First-principles data

rhombohedral rubidium dibromoiodide in R3̄m, No. 166 | PBEsol+D4 | static dielectric constant κ: 10.9
tetragonal SrTiPd₂Al in I4̄m2, No. 119 | DFT-LDA | mean density of states in a window of roughly ±0.2 eV centred on EF: 1.183 states/eV per atom
tetragonal barium oxide in P4₂/mnm, No. 136 | r2SCAN meta-GGA (remark: without LO-TO splitting) | ω_max(Γ): 383 1/cm; vs experiment: BaO (Fm-3m): highest zone-centre phonon = 146 cm⁻¹ (infrared TO mode)
orthorhombic Ca₂MgTe₃ in Cmcm, No. 63 | r2SCAN meta-GGA (remark: doubtful: the cell and its end members may not have kept one structure) | ΔH_mix relative to MgTe (P63mc) and CaTe (P63mc): 42.30 meV atom⁻¹
BaZrO3 in R-3c | HSE06 hybrid DFT | computed smallest direct gap: 4.849 eV; vs experiment: BaZrO3 (cubic perovskite, Pm-3m): smallest direct gap = 5.3 eV (Gamma-Gamma)
rhombohedral Ba₃Sc₄O₉ in R3̄, No. 148 | DD-r²SCANH | computed E_gap: 6.02 eV
rhombohedral Pb₂HfSnO₆ in R3, No. 146 | r2SCAN meta-GGA | static dielectric constant κ: 11.4
K2AuAs in Cmcm | HSE06 hybrid DFT | S-wave velocity of the polycrystalline material: 1.452 km/s | Debye temperature ΘD from the average sound velocity: 155.1 K
orthorhombic Ca₃SeC₃ in Cmmm, No. 65, +1.5% [010] uniaxial strain, lateral dimensions fixed | PBEsol+D4 | computed smallest direct gap: 0.409 eV
RhNiCu2 in Fm-3m | r2SCAN meta-GGA | mean atomic volume: 12.0 Å^3/atom
tetragonal ordered In₀.₂₅Ga₀.₇₅Y in P4/mmm, No. 123 | PET-OMat-S (machine-learned potential) | elastic stiffness coefficient c44: 49.24 GPa | isotropic Poisson ratio (VRH): 0.343 | longitudinal sound velocity vl (polycrystalline): 3.940 km/s | S-wave velocity of the polycrystalline material: 1.927 km/s | Debye temperature ΘD from the average sound velocity: 223.9 K
triclinic ZnPSe₂S in P1̄, No. 2 | PBEsol+D3(BJ) | electron effective mass: 0.20 m_0
tetragonal TiSi₃C₄ in P4̄m2, No. 115 | AK13 | hole eff. mass (directional harmonic avg.): 0.710 m_0
tetragonal KTaAs₂ in I4̄2d, No. 122 | vdW-DF2 | wavenumber of the lowest-lying optical phonon at the Brillouin zone centre (negative if imaginary): 31.11 1/cm
tetragonal AuCu₃Li₄ in P4/mmm, No. 123 | WC (remark: doubtful: it includes the strain energy of another functional's geometry) | ΔEf: -0.10 eV per atom
AgIrCu in P4/nmm | HSE06 hybrid DFT | computed E_gap: 0.00 eV
rhombohedral Ga₂B₅As₂Sb₅ in R3m, No. 160 | MACE-MPA-0 (machine-learned potential) (remark: doubtful: it relaxed to a cell whose proportions differ from the given one's by over 8%; without LO-TO splitting) | ω_max(Γ): 489 1/cm
tetragonal Ni₅SiAs in P4/mmm, No. 123, constrained to the Ni₅GaAs lattice | DFT (PBEsol) | mean density of states in a window of roughly ±0.2 eV centred on EF: 0.601 states/eV per atom
trigonal Ta₄Zr₂C₃ in P31m, No. 157 | SevenNet-l3i5 (machine-learned potential) | mean atomic volume: 15.1 Å^3/atom
rhombohedral TaZrMoP₃ in R3, No. 146 | DFT (PBEsol) | bulk modulus K: 193 GPa
rhombohedral HgIn₄Sb₄S in R3m, No. 160, +2% [11̄00] uniaxial strain, lateral dimensions fixed | HSE06 hybrid DFT | computed E_gap: 0.15 eV
cubic germanium tetrafluoride in I4̄3m, No. 217, P = 2 GPa | rVV10 | mean atomic volume: 13.9 Å^3/atom; vs experiment: GeF4 (I-43m) at ambient pressure: volume = 16.50 Å³/atom (diffraction)
trigonal ScAl₅N₆ in P31m, No. 157 | DFT (PBEsol) | long-wavelength index of refraction (isotropic average): 2.245 | birefringence Δn (ne − no): 0.046
monoclinic BaSr₂Tl₃S₃Cl₃ in Cm, No. 8, biaxially strained by -1% in the (001) plane | DFT (PBEsol) | wavenumber of the lowest-lying optical phonon at the Brillouin zone centre (negative if imaginary): 43.89 1/cm | average ε∞: 4.672 | long-wavelength index of refraction (isotropic average): 2.162
tetragonal Sc₆PdAuIn₄ in I4/mmm, No. 139 | SG4 | mean atomic volume: 20.7 Å^3/atom
Cu2CdZrS2Se2 in Fmm2 | WC | computed smallest direct gap: 0.976 eV
trigonal Zr₄TiMoN₆ in P3m1, No. 156 | DFT (PBEsol) (remark: without LO-TO splitting) | ω_max(Γ): 549 1/cm
hexagonal Ti₂AlO in P6₃/mmc, No. 194 | PBEsol+DMFT | computed E_gap: 0.00 eV
cubic Na₃AgBr₃I in Pm3̄m, No. 221 | r2SCAN meta-GGA | electron effective mass: 0.30 m_0
orthorhombic BaGa₂Te₄ in Cccm, No. 66 | r2SCAN meta-GGA | mean atomic volume: 36.1 Å^3/atom
L12 Co₃Pt | MACE-MPA-0 (machine-learned potential) | ΔEf: -0.06 eV per atom
orthorhombic TaNb₂AsSb₂ in Imm2, No. 44 | r2SCAN meta-GGA | computed E_gap: 0.00 eV